Computed values

compound, symmetry, case, functional, remark, result, lab value
Ca₂BiTaO₆, "I4/m, No. 87", at 8 GPa, optB88-vdW, -, me* 0.63 m_e, -
GeS₂O₆, "P2₁/c, No. 14", -, r2SCAN, doubtful, direction-averaged hole mass mh (harmonic mean) 4.157 m_e, -
ordered AlP₀.₅As₀.₅, "Pmn2₁, No. 31", -, PBEsol, without LO-TO splitting, ω_max(Γ) 426 cm-1, -
GaAl₂Sb₃, "I4̄m2, No. 119", -, PET-MAD-S 1.6 (machine-learned potential), -, Voigt–Reuss–Hill shear modulus 26.74 GPa; E_Hill 68.15 GPa; elastic tensor component C11 91.59 GPa; elastic tensor component C12 20.79 GPa; elastic tensor component C13 38.54 GPa; elastic tensor component C33 74.14 GPa, -
Si₃C₂, "Cm, No. 8", -1.6% uniaxial strain along [010], MEAM (force field), doubtful: it relaxed to a cell whose proportions differ from the given one's by over 8%, energy difference ΔE with respect to the unstrained lattice -31.19 meV atom⁻¹; applied uniaxial stress (σ > 0 for tension) 3.595 GPa, -
GaN, "P6₃/mmc, No. 194", -, rev-vdW-DF2, -, mass density 4.394 g cm⁻³; average nearest-neighbour interatomic distance 1.849 Å; a-axis length 3.203 Å; c-axis length 7.123 Å; average distance from the Ga site to its 3 nearest neighbors 1.849 Å, "GaN (wurtzite, P63mc): density = 6.15 g/cm³ (300 K)"
In₃GaSe₃S, "P3m1, No. 156", +1.5% biaxial strain in the (0001) plane, PBE+D3(BJ), -, atomic volume 28.0 Å3/atom, -
face-centered cubic Ir, -, -, LDA, -, atomic volume 14.0 Å3/atom, volume = 14.15 Å³/atom (diffraction)
HfNb2V3N6, P3m1, +1% uniaxial strain along [11-20], PBE, -, atomic volume 9.9 Å3/atom, -
Lu₂Si₃N₄O₃, "P4̄2₁m, No. 113", -, PBE0, -, computed VBM–CBM gap 4.60 eV, -
LaYSe₃, "P3m1, No. 156", -, PBEsol, -, formation enthalpy -1.85 eV/atom, -
Ta₃VS₁₀, "Amm2, No. 38", -, PBEsol, -, formation enthalpy -0.56 eV/atom, -
RbLi₂Sb, "Fm3̄m, No. 225", -, PBE+D4, -, elastic tensor component C44 0.47 GPa; Poisson's ratio (Voigt–Reuss–Hill average) 0.390, -
PtCo₃SiS₂, "R3̄m, No. 166", -, PBEsol, -, atomic volume 13.1 Å3/atom, -
K₆TaNbSe₁₆, "C2, No. 5", -, MACE-MPA-0 (machine-learned potential), -, formation enthalpy -0.73 eV/atom, -
tausonite (SrTiO₃), -, -3% uniaxial strain along [111], PBEsol, -, atomic volume 11.7 Å3/atom, unstrained SrTiO3 (Pm-3m): volume = 11.85 Å³/atom (diffraction)